Crystal  Symmetry  Case  Theory  Remark  Result  experiment
Ag₂Pt₄Mg₂B  I4/mmm  -  PET-OMAD-S (machine-learned potential)  -  elastic constant C44 23.92 GPa; Poisson's ratio (Hill average) 0.399; longitudinal speed of sound in a polycrystal 3.928 km/s; transverse speed of sound in a polycrystal 1.613 km/s; elastic Debye temperature 220.6 K  -
BiCuSrF  P4/nmm  -  DFT-HSE06  -  formation energy -1.7 eV/atom  -
Ag₂BaGe₃  P6/mmm  -  DFT (LDA)  -  volume 21 Å³/atom  -
ordered BaMg₀.₅Cd₀.₅Ga₃  C222  -  DFT (LDA)  -  density of states within about 0.4 eV of the Fermi level 0.341 states/eV per atom; energy of mixing from BaMgGa3 and BaCdGa3 in the I-4m2 structure 0.699 meV/atom  -
Al₂Cd₂S₂Se₃  P-3m1  -  rVV10  -  bulk modulus 42 GPa  -
PtNb₂Ta₂  Cm  -  HSE12s  -  density of states within about 0.4 eV of the Fermi level 0.647 states/eV per atom; energy of mixing from Ta4Pt and Nb4Pt in the I4/m structure -2.977 meV/atom  -
LaCN₂Br  P2₁/m  -  DFT-PBEsol  -  calculated band gap 3.2 eV  -
zircon-type VLuO₄  I4₁/amd  +2.4% biaxial strain in the (001) plane, other dimensions held  DFT-r2SCAN  without LO-TO splitting  highest zone-center phonon frequency 886 cm-1  unstrained VLuO4 (I41/amd): highest zone-centre phonon = 900 cm⁻¹ (single crystal, polarized micro-Raman spectroscopy)
CrB-type ZrSi  -  +3% biaxial strain in the (010) plane, other dimensions held  MACE-MPA-0 (machine-learned potential)  without LO-TO splitting  highest zone-center phonon frequency 311 cm-1  -
Tl₂H₂I₃Br  Fmm2  +0.5% biaxial strain in the (001) plane  DFT-HSE06  without LO-TO splitting  highest zone-center phonon frequency 1551 cm-1  -
AlPd  P2₁3  +1% biaxial strain in the (001) plane  PET-MAD-S 1.6 (machine-learned potential)  -  lowest optical phonon at the zone centre (negative if imaginary) 117.8 cm⁻¹  -
ordered Cd₀.₅Hg₀.₂₅Zn₀.₂₅Se₀.₇₅S₀.₂₅  Pmm2  -2.4% biaxial strain in the (001) plane  PET-MAD-S 1.6 (machine-learned potential)  -  energy relative to the unstrained cell 5.035 meV/atom; mean in-plane stress, positive in tension -1.307 GPa  -
Al₂MnTe₄  I-42m  +1.12% shear strain between [001] and [110]  HISS  -  net magnetic moment 0.0 μB/atom  -
Ag₂MgGeSe₄  I-4  +1.6% uniaxial strain along [100], other dimensions held  DFT-HSE06  -  mean distance to the nearest neighbour 2.485 Å; shortest distance from Se to its first shell of neighbours 2.381 Å; longest distance from Se to its first shell of neighbours 2.725 Å  -
Mg2TiCu  I4/mmm  on the lattice of Mg2ZrCu  DFT-r2SCAN  -  resistivity from phonons at 300 K (in the basal plane) 46.95 μΩ cm; resistivity from phonons at 300 K (along c) 57.89 μΩ cm; electron-phonon coupling constant λ 0.415; electrons' mean free path at 300 K 5.309 nm  -
VTaHf₂S₄Se₄  C2/m  -  optB86b-vdW  doubtful: it includes the strain energy of another functional's geometry  formation energy -1.2 eV/atom  -
Ba₃S₂Se  P-3m1  -  PET-MAD-S 1.6 (machine-learned potential)  without LO-TO splitting  highest zone-center phonon frequency 233 cm-1  -
Pt₅Os  Cmmm  -  SOGGA11  -  formation energy 0.1 eV/atom  -
Bi2O2S  Pnnm  -  BLYP  doubtful: it includes the strain energy of another functional's geometry  formation energy -0.9 eV/atom  -
Pb₆S₃SeTe₂  C2/m  -  DFT-PBEsol  doubtful  mean electron effective mass 0.12 m_e  -
Mn₂BaSb₂O  P4/mmm  on the lattice of BaMn2As2O  DFT (LDA)  -  net magnetic moment 0.0 μB/atom  -
PdCaBa  P2₁/m  -  HISS  -  lowest optical phonon at the zone centre (negative if imaginary) 57.15 cm⁻¹  -
ZnFe₂Ti₃  P4/mmm  at 7.5 GPa  DFT (LDA)  -  density of states within about 0.2 eV of the Fermi level 0.478 states/eV per atom  -
Bi₂HgInSb₂  Pm  -  DFT-PBEsol  without LO-TO splitting  highest zone-center phonon frequency 121 cm-1  -
InCuSe₂  P3m1  -  DFT-r2SCAN  -  shear modulus (Hill average) 19.59 GPa; Young's modulus (Hill average) 52.73 GPa; energy relative to the I-42d structure 68.14 meV/atom; Poisson's ratio (Hill average) 0.346; longitudinal speed of sound in a polycrystal 3.830 km/s; transverse speed of sound in a polycrystal 1.859 km/s  InCuSe2 (I-42d): shear modulus = 21.81 GPa (polycrystal, 295 K, from pulse-echo speeds of sound), Poisson's ratio = 0.35 (polycrystal, 295 K, from pulse-echo speeds of sound); InCuSe2 (chalcopyrite, I-42d): Young's modulus = 68.8 GPa (ultrasound); InCuSe2 (diamond-like, I-42d): longitudinal speed of sound = 3.77 km/s (literature experiment), transverse speed of sound = 2.1 km/s (literature experiment)
delafossite CuScO₂  R-3m  -3.6% uniaxial strain along [0001]  PET-MAD-S 1.6 (machine-learned potential)  -  mean lattice thermal conductivity at 300 K 16.73 W/(m K); lattice thermal conductivity across the c axis at 300 K 16.47 W/(m K); lattice thermal conductivity along the c axis at 300 K 17.25 W/(m K); mean lattice thermal conductivity at 300 K with a single isotope of each element 16.98 W/(m K)  -
cadmium dolomite (Cd₀.₅Mg₀.₅CO₃)  -  -  OFR2  -  formation energy -1.7 eV/atom  -
Zr6N  P-31m  -  r²SCAN-L  -  formation energy -0.6 eV/atom  -
As4S3O  P1  +3% biaxial strain in the (001) plane, other dimensions held  r²SCAN+rVV10  -  calculated smallest direct gap 0.522 eV  -
BaSe3  Pc  -  DFT-PBEsol  without LO-TO splitting  highest zone-center phonon frequency 252 cm-1  -
PdNiTi₂  P4mm  -  DFT-r2SCAN  -  density 7.443 g/cm³; mean distance to the nearest neighbour 2.554 Å; lattice constant a 3.139 Å; lattice constant c 5.905 Å; mean distance from the Pd site to its 9 nearest neighbours 2.681 Å  -
AlGa₂P₂Sb  I-4m2  -  DFT-HSE06  -  calculated smallest direct gap 1.316 eV  -